Calculated properties

ordered Al2Te1.5S1.5 (Cm), phosphorus replacing sulfur / r2SCAN+rVV10, against HSE06's band edges / donor level below the CBM 3.14 eV / dopant acceptor level above the valence band maximum 0.84 eV / trap depth of the deepest defect level, relative to the nearest band edge 0.84 eV
Y5Sn3 (P63/mcm) / DFT (r2SCAN) / ΔHf -0.87 eV atom⁻¹ [measured: formation enthalpy = -0.7545 eV/atom (calorimetry)]